Simulation summary

1. LuInRb$_{2}$S$_{4}$ (space group #10): DFT-PBEsol volume per atom 25.1 Å^3/atom
2. Mg$_{6}$Ni$_{3}$RhCo$_{2}$ (space group #71): TM volume per atom 13.6 Å^3/atom
3. Cu3PtCd8 (space group Pm-3m): DFT-PBEsol volume per atom 19.9 Å^3/atom
4. Pd$_{2}$Mo (space group #139): TM volume per atom 15.0 Å^3/atom
5. Al$_{5}$Co$_{2}$ (space group #12): DFT-HSE06 volume per atom 13.0 Å^3/atom; vs observed: Al5Co2 (P63/mmc): volume = 13.67 Å³/atom (diffraction)
6. AlGaO3 (space group Cmc21): HSE06+D3(BJ) volume per atom 9.7 Å^3/atom
7. In2Ti2O7 (space group C2/m), -1% biaxial strain in the (001) plane: optB88-vdW volume per atom 14.0 Å^3/atom
8. HfPt2 (space group Fmmm): DFT-r2SCAN volume per atom 17.2 Å^3/atom